Computed values

KTO (KTaO₃) (Pm3̄m) by PET-MAD-S 1.6 (machine-learned potential) => GH 117.8 GPa, Young's modulus (Voigt–Reuss–Hill average) 290.5 GPa, second-order elastic constant C11 394.4 GPa, second-order elastic constant C12 75.38 GPa, second-order elastic constant C44 95.93 GPa, Poisson's ratio (Voigt–Reuss–Hill average) 0.234 [lab value: shear modulus 124 GPa, Young's modulus 316 GPa, C11 434.4 GPa (cubic perovskite, single crystal, Brillouin scattering), C12 102.7 GPa (cubic perovskite, single crystal, Brillouin scattering), C44 99 GPa (cubic perovskite, single crystal, Brillouin scattering), Poisson's ratio 0.27]
B2 MgRh by DFT (r2SCAN) => EPC constant λ 0.185, electronic mean free path at T = 300 K 18.40 nm
3C-silicon carbide (F4̄3m) by DFT-PBEsol => CBM effective mass 0.29 m_0 [lab value: electron mass 0.31 m_e (zincblende)]
Mg₃BPb (Pm3̄m) by DFT (LDA) => average DOS within approximately ±0.2 eV of the Fermi level 0.502 states/eV per atom